When PZT 50/50 [P4mm] is calculated with MACE-MPA-0 (machine-learned potential) (remark: doubtful: it relaxed to a cell whose proportions differ from the given one's by over 8%), the cell volume per atom is 14.7 Å^3/atom.

When SiCO4 [P21] (+1.2% biaxial strain in the (001) plane) is calculated with PBEsol, the cell volume per atom is 10.1 Å^3/atom.

When FeI<sub>2</sub>P<sub>2</sub>Ta [P-6m2] is calculated with PBE+D3(BJ), the cell volume per atom is 20.4 Å^3/atom.

We ran PBEsol on Al3N2Sb [P3m1] and found that its cell volume per atom is 14.8 Å^3/atom.

As measured, unstrained MgGeO3 (C2/c) has a volume of 10.88 Å³/atom (293 K, diffraction). When magnesium metagermanate [C2/m] (-0.75% uniaxial strain along [100]) is calculated with PET-MAD-S 1.6 (machine-learned potential), the cell volume per atom is 10.8 Å^3/atom.

We ran GFN1-xTB (tight binding) on Al3BP4 [R3m] and found that its cell volume per atom is 19.2 Å^3/atom.

We ran MACE-MPA-0 (machine-learned potential) on Ba<sub>2</sub>FeO<sub>6</sub>Zr [Fm-3m] and found that its cell volume per atom is 14.3 Å^3/atom.

When GeO<sub>8</sub>TiZr<sub>2</sub> [Cm] (+1% biaxial strain in the (100) plane) is calculated with LDA, the cell volume per atom is 13.0 Å^3/atom.

When Ge<sub>7</sub>Sn<sub>3</sub> [R3m] (+2.25% biaxial strain in the (0001) plane) is calculated with PBEsol, the cell volume per atom is 27.8 Å^3/atom.

When ZrTiGeSi3 [C2] is calculated with PET-MAD-S 1.6 (machine-learned potential), the cell volume per atom is 15.8 Å^3/atom.

When Ba<sub>2</sub>O<sub>6</sub>RuTa [Fm-3m] is calculated with CHGNet 0.3.0 (machine-learned potential), the cell volume per atom is 13.9 Å^3/atom.

When Ge<sub>2</sub>Si<sub>3</sub> [C2/m] (+2.4% biaxial strain in the (001) plane) is calculated with Tersoff (force field), the cell volume per atom is 21.6 Å^3/atom.

We ran PBE on HfRe<sub>2</sub>Si<sub>2</sub>Zr [Amm2] and found that its cell volume per atom is 16.0 Å^3/atom.

Experimentally, In (I4/mmm) has a volume of 25.49 Å³/atom (diffraction). We ran SCAN on fcc indium and found that its cell volume per atom is 25.9 Å^3/atom.

We ran SevenNet-l3i5 (machine-learned potential) on Cd<sub>4</sub>Hg<sub>4</sub>SeTe<sub>7</sub> [P3m1] and found that its cell volume per atom is 36.0 Å^3/atom.

We ran rev-vdW-DF2 on Hg<sub>3</sub>In<sub>2</sub>S<sub>6</sub> [P3m1] (+3% uniaxial strain along [11-20]) and found that its cell volume per atom is 25.5 Å^3/atom.

We ran PBEsol on Mo<sub>3</sub>N<sub>5</sub>W<sub>2</sub> [P-6m2] (-0.8% biaxial strain in the (0001) plane) and found that its cell volume per atom is 9.9 Å^3/atom.

When BaNiF4 (Cmc21) is measured, the volume is 14.59 Å³/atom (296 K, diffraction). We ran PET-OMat-S (machine-learned potential) on barium nickel fluoride [Cmc2<sub>1</sub>] and found that its cell volume per atom is 15.3 Å^3/atom.

When Mo<sub>2</sub>W<sub>3</sub> [Fmmm] (-1.2% biaxial strain in the (100) plane) is calculated with PET-OMAD-S (machine-learned potential), the cell volume per atom is 15.4 Å^3/atom.

Experimentally, TiO2 (I41/amd) has a volume of 11.17 Å³/atom (diffraction). When anatase titanium dioxide is calculated with CHGNet 0.3.0 (machine-learned potential), the cell volume per atom is 11.7 Å^3/atom.

In the lab, PdS2 (Pbca) shows a volume of 18.99 Å³/atom (diffraction). We ran PBE+D3(BJ) on palladium disulfide [Pbca] and found that its cell volume per atom is 18.2 Å^3/atom.

We ran PBE on tetragonal NdNi₉Si₂ [I4₁/amd] and found that its cell volume per atom is 12.4 Å^3/atom.

When Cl<sub>3</sub>GaI<sub>3</sub>Sb [P3] is calculated with PBE+D3(BJ), the cell volume per atom is 33.0 Å^3/atom.

We ran rev-vdW-DF2 on CrSSe [P3m1] (-0.5% biaxial strain in the (0001) plane) and found that its cell volume per atom is 18.2 Å^3/atom.

We ran PW91 on CGe<sub>3</sub> [P3m1] and found that its cell volume per atom is 19.4 Å^3/atom.

When CoIrO<sub>6</sub>Sr<sub>3</sub> [C2/c] is calculated with PBE+U, the cell volume per atom is 13.9 Å^3/atom.

We ran PBE on CuMnP [P4/nmm] (+1.2% uniaxial strain along [100]) and found that its cell volume per atom is 12.6 Å^3/atom.

We ran PBE on RuNiGe2 [P21] (at 4 GPa) and found that its cell volume per atom is 13.5 Å^3/atom.

Measurements on unstrained CdSe (P63mc) find a volume of 28.05 Å³/atom (diffraction). We ran PBE+D3(BJ) on wurtzite cadmium selenide [P6<sub>3</sub>mc] (-2.4% biaxial strain in the (0001) plane) and found that its cell volume per atom is 27.7 Å^3/atom.

We ran LDA on AlAsInP [R3m] (-0.8% biaxial strain in the (11-20) plane) and found that its cell volume per atom is 23.3 Å^3/atom.

We ran rigid-ion Morse (force field) on MgO<sub>5</sub>Zn<sub>4</sub> [P3m1] and found that its cell volume per atom is 11.7 Å^3/atom.

Experiment gives K2TeCl6 (Fm-3m) at ambient pressure a volume of 28.96 Å³/atom (diffraction). When cubic potassium hexachlorotellurate (at 1 GPa) is calculated with r2SCAN, the cell volume per atom is 27.7 Å^3/atom.